Calculated properties

With DFT (r2SCAN), we obtain for ordered W0.5Mo0.5 in No. 67 a V/N of 15.8 Å3/atom.

With DFT (LDA), we obtain for C15 Au2Pb (biaxial ε∥ = +1.6%, (001) plane) (remark: doubtful: the k-mesh, or the interpolation on it, may be too coarse) a V/N of 20.8 Å3/atom. Experiment gives unstrained Au2Pb (Fd-3m) a volume of 20.75 Å³/atom (diffraction).

Calculations on Ti2SiN in No. 166 (biaxial ε∥ = +2.25%, (11-20) plane) with DFT (r2SCAN) yield a V/N of 12.9 Å3/atom.

With optB88-vdW, we obtain for 2H-CuAlO2 in No. 194 a V/N of 10.2 Å3/atom. As measured, it has a volume of 9.99 Å³/atom (diffraction).

With DFT (LDA), we obtain for half-Heusler HfPdSn in No. 216 a V/N of 20.2 Å3/atom. In experiments on it, the volume is 20.83 Å³/atom (diffraction).

Calculations on BeS (beryllium sulfide) in No. 194 with PET-OMAD-S+D3(BJ) (machine-learned potential) yield a V/N of 11.7 Å3/atom.

With DFT (r2SCAN), we obtain for BaCaHf2O6 (barium calcium hafnium oxide) in No. 123 (under an applied pressure of 9 GPa) a V/N of 13.4 Å3/atom.

With SevenNet-l3i5 (machine-learned potential), we obtain for MgCdZn2Se4 in Amm2 a V/N of 27.3 Å3/atom.

Calculations on BaMgSe2 (barium magnesium selenide) in No. 166 (under an applied pressure of 6 GPa) with MACE-MPA-0 (machine-learned potential) yield a V/N of 25.6 Å3/atom.

Calculations on SnGe2Se3 in Cm with DFT-PBEsol yield a V/N of 24.4 Å3/atom.

Calculations on rock-salt ZrN in Fm-3m with DFT (r2SCAN) yield a V/N of 12.1 Å3/atom. Measurements on it find a volume of 11.99 Å³/atom (diffraction).

With rVV10, we obtain for ordered HgS0.5Se0.5 in No. 38 a V/N of 25.1 Å3/atom.

Calculations on Pd2Ni2SiGe3 in No. 6 with DFT (r2SCAN) yield a V/N of 14.4 Å3/atom.

With PET-MAD-S 1.6+D3(BJ) (machine-learned potential), we obtain for As4S4TeSe in No. 44 (uniaxially strained by +1.5% along [100]) a V/N of 28.4 Å3/atom.

Calculations on intermetallic RuCuAl12 in No. 38 (under an applied pressure of 2.5 GPa) with PET-OMat-S (machine-learned potential) yield a V/N of 15.6 Å3/atom.

Calculations on CaCu2O2 in I41/amd (-1.6% uniaxial strain along [110]) with DFT (LDA) yield a V/N of 12.1 Å3/atom.

Calculations on Al2B4N5P in No. 8 (under an applied pressure of 0.5 GPa) with r²SCAN+rVV10 yield a V/N of 11.8 Å3/atom.

Calculations on B2NAs in No. 6 with GFN1-xTB (tight binding) yield a V/N of 9.9 Å3/atom.

With BLYP, we obtain for Cr6BSnSi in No. 174 a V/N of 13.0 Å3/atom.

Calculations on Ti2CoNi3Si6 (titanium cobalt nickel silicide) in No. 38 (uniaxially strained by +1% along [001]) with DFT-PBEsol yield a V/N of 13.6 Å3/atom.

Calculations on Li2TaNbO6 in R3 with PET-OMAD-S (machine-learned potential) yield a V/N of 10.5 Å3/atom.

With DFT-PBE, we obtain for GaSnN2 in R-3m (at 7.5 GPa) a V/N of 11.7 Å3/atom.

With SevenNet-l3i5 (machine-learned potential), we obtain for intermetallic PtAgCu2 in No. 160 a V/N of 14.5 Å3/atom.

Calculations on L12 Fe3Pt with RPBE yield a V/N of 13.5 Å3/atom. Experiment gives it a volume of 14.49 Å³/atom (diffraction).